First-principles data

- Cu2IrWRe2S8 in I-42m: r2SCAN meta-GGA atomic volume 16.8 Å3/atom
- SrTaCu2As3 in P1: r2SCAN meta-GGA atomic volume 22.5 Å3/atom
- NaTiSi2O6 in C2/c: r2SCAN meta-GGA atomic volume 11.0 Å3/atom; vs observed: volume 10.95 Å³/atom (298 K, diffraction)
- antiperovskite Fe3ZnN: revTPSS atomic volume 10.5 Å3/atom
- InGaO2 in I4mm: r2SCAN meta-GGA atomic volume 15.7 Å3/atom
- RbSnAs in P63mc: r2SCAN meta-GGA atomic volume 33.8 Å3/atom
- Fe2SbTe in P-6m2: r2SCAN meta-GGA atomic volume 19.4 Å3/atom
- InSbTe in Pnma: r2SCAN+rVV10 atomic volume 33.4 Å3/atom
- PdTi3O8 in Pmmm: HSE06 hybrid DFT atomic volume 10.3 Å3/atom
- Mo8O21 in C2: r2SCAN+U atomic volume 14.5 Å3/atom
- ScIn2N3 in Pc: r2SCAN meta-GGA atomic volume 14.2 Å3/atom
- TaMo2C2 in R-3m: r2SCAN meta-GGA atomic volume 11.9 Å3/atom
- La2PtO5 in C2/c: r2SCAN meta-GGA atomic volume 13.8 Å3/atom
- CrV2O3F3 in Pmn2_1: r2SCAN+U atomic volume 10.8 Å3/atom
- Lu4O5 in Pbca: r2SCAN meta-GGA atomic volume 15.5 Å3/atom
- CuBeO2 in Pna2_1: r2SCAN+U atomic volume 8.8 Å3/atom
- FeRu6Sn14 in Im-3m: r2SCAN meta-GGA atomic volume 20.0 Å3/atom
- Sn2(PO4)F in P2_1/c, without spin polarization: r2SCAN+rVV10 atomic volume 16.7 Å3/atom
- TaWMn4AlSn in R3m: r2SCAN meta-GGA atomic volume 15.3 Å3/atom
- VMoCoAgZnSi in P-1: r2SCAN meta-GGA atomic volume 13.4 Å3/atom
- Cd3Ni2Mn3O8 in C222: r2SCAN+U atomic volume 11.4 Å3/atom
- Al3C2 in P3m1, without spin polarization: r2SCAN meta-GGA atomic volume 12.0 Å3/atom
- GaAl2MoTe6 in P1: r2SCAN+rVV10 atomic volume 30.5 Å3/atom
- LiV2OF7 in P-4c2: r2SCAN+U+rVV10 atomic volume 11.9 Å3/atom
- CdAt2 in P4_2/nmc: r2SCAN+rVV10 atomic volume 43.5 Å3/atom
- Fe3Ni3Sb4 in P4/mmm: r2SCAN+rVV10 atomic volume 16.7 Å3/atom
- Nb2V5MnSiB4 in P4/mcc: r2SCAN meta-GGA atomic volume 11.2 Å3/atom
- PdSi6 in Cmcm: r2SCAN meta-GGA atomic volume 19.2 Å3/atom
- Cu2GeSb2S6 in Cm: r2SCAN+rVV10 atomic volume 23.8 Å3/atom
- PdRuMoO6 in P-1: r2SCAN meta-GGA atomic volume 11.8 Å3/atom
- Ba4CoFeN4 in P2_1/m: r2SCAN meta-GGA atomic volume 22.6 Å3/atom
- NiInGe in P2_1/m: r2SCAN meta-GGA atomic volume 17.6 Å3/atom